formula	space group	case	functional	calculated Eg [eV]	observed
hexagonal Hf₃Ti₃BBi₂	#189	-	r²SCAN	0.00	-
La2GaAlO6	R-3	-	PBE0	6.64	-
orthorhombic Mg₃W₂O₁₀	#60	-	r²SCAN	1.03	-
CaSO3	P-3	-	HSE	4.30	-
Bi4GeTe7	P-3m1	-	HSE06 with spin-orbit coupling	0.00	band gap = 0.21 eV (powder, temperature dependence of resistivity in the intrinsic region)
cubic Ba₃PbSe₄	#221	-	DD-r2SCANH with spin-orbit coupling	1.27	-
rhombohedral LaAgTeS	#166	-	HSE	2.42	-
TiCuAl2	P4/mmm	-	r²SCAN	0.00	-
orthorhombic AgBe₂AlTe₄	#31	-	r2SCAN+rVV10	2.04	-
triclinic Ag₂CuPSe₄	#1	no spin	HSE06+D3	1.73	-
cubic Ag2O	Pn-3m	-	r²SCAN	0.24	band gap = 1.46 eV
triclinic La₅Sc₃Ti₃O₁₈	#2	-	HSE	4.54	-
monoclinic CsRbCa₂HfNb₂O₁₀	#14	-	r²SCAN	3.00	-
NaMgSbO4	Pnma	-	r²SCAN	2.89	-
monoclinic SrCaY₈Th₂C₁₅	#10	-	GGA-PBEsol	0.00	-
cubic ordered AcAs₀.₂₅P₀.₇₅	#221	-	r2SCANh	0.75	-